Be2C3 [Pnnm, #58], +2.4% uniaxial strain along [010] / PBEsol / cell volume per atom 8 Å³/atom
In5GaP4Sb2 [C222, #21], +1% uniaxial strain along [010] / r²SCAN / cell volume per atom 28 Å³/atom
Pd3PtAg2S6 [P-3m1, #164], at 8 GPa / r²SCAN / cell volume per atom 17 Å³/atom
TiNbB4 [Pmma, #51], 2 + 2 superlattice / r2SCAN+SOC / cell volume per atom 9 Å³/atom
paramontroseite VO2, +2.4% biaxial strain in the (010) plane / r²SCAN / cell volume per atom 11 Å³/atom; vs observed: unstrained VO2 (Pnma): volume 11.21 Å³/atom (diffraction)
SrLiBi [I4_1md, #109] / r2SCAN+D3(BJ) / cell volume per atom 30 Å³/atom
PtNi5 [P2/m, #10] / PBEsol / cell volume per atom 11 Å³/atom
Ba4Pd3PtTe4 [C2] / r²SCAN / cell volume per atom 29 Å³/atom
AlGa11 [Cm, #8] / HSE06 / cell volume per atom 22 Å³/atom
Sr2RuH6 [Fm-3m] / r²SCAN / cell volume per atom 12 Å³/atom; vs observed: volume 12.19 Å³/atom (diffraction)
B4CO4 [I-4, #82], at 2.5 GPa / PBEsol / cell volume per atom 7 Å³/atom
Lu4Se3O4 [Amm2, #38] / PBEsol / cell volume per atom 17 Å³/atom